Calculated properties

formula  space group  case  theory  remark  result  expt.
MnCoSeTe  P3m1  +0.5% uniaxial strain along [0001]  DFT-PBEsol  -  density of states within about 0.2 eV of the Fermi energy 0.821 states/eV per atom; mean Fermi velocity ⟨v$_F$⟩ 3.063 10⁵ m/s; spin polarisation of the electronic states near the Fermi level -8.56 %; maximum atom-resolved spin moment 3.330 μ_B; total energy per atom referenced to zero strain 0.067 meV atom⁻¹; uniaxial tensile stress (negative in compression) 0.339 GPa  -
β-manganese(IV) oxide  P4$_2$/mnm  (001) biaxial strain, ε$_∥$ = +2.4%, ε$_⊥$ = 0  PW91  -  net magnetic moment μ 0.00 μ_B/atom  -
rhombohedral gallium monophosphide  R$\bar{3}$m  (10$\bar{1}$0) biaxial strain, ε$_∥$ = -2.4%, ε$_⊥$ = 0  DFT (LDA)  -  effective mass of electrons 0.25 m_0  GaP (F-43m): electron mass 0.25 m_e (n-type, cyclotron mass, B along [100], pulsed-field cyclotron resonance)
hexagonal zirconium(III) nitride  P6$_3$/mmc  -  WC  doubtful  mean Fermi velocity ⟨v$_F$⟩ 4.753 10⁵ m/s  -
lanarkite (Pb$_2$SO$_5$)  -  -  r2SCAN+rVV10  -  orientationally averaged effective hole mass (harmonic average) 1.777 m_0  -
BaCaSi4  P2/m  -  revTPSS  -  theoretical E$_g$ 0.00 eV  -
hcp zirconium  -  -  PET-MAD-S 1.6 (machine-learned potential)  without LO-TO splitting  highest optical phonon frequency at Γ 155 1/cm  -
orthorhombic lithium orthophosphate  Pmn2$_1$  fixed Li$_3$VO$_4$ cell  DFT-HSE06  -  theoretical min. direct gap 7.503 eV  unstrained Li3PO4 (Pnma): optical gap 8.16 eV (single crystal, 293 K, optical absorption edge at K = 100 cm-1)
RhTa3O8  P2/m  -  MACE-MPA-0 (machine-learned potential)  -  bulk modulus K 112 GPa  -
ilmenite-type MnSnO3  R-3  +1.5% biaxial strain in the (0001) plane  MACE-MPA-0 (machine-learned potential)  -  volume 12.8 Å³/atom  unstrained MnSnO3 (R-3): volume 12.02 Å³/atom (diffraction)
GeSiO4  I41md  +1.5% uniaxial strain along [001]  PET-OMat-S (machine-learned potential)  -  volume 8.9 Å³/atom  -
VSnSe4  P-3m1  spins ferromagnetic  PBE+D3(BJ)  -  volume 22.4 Å³/atom  -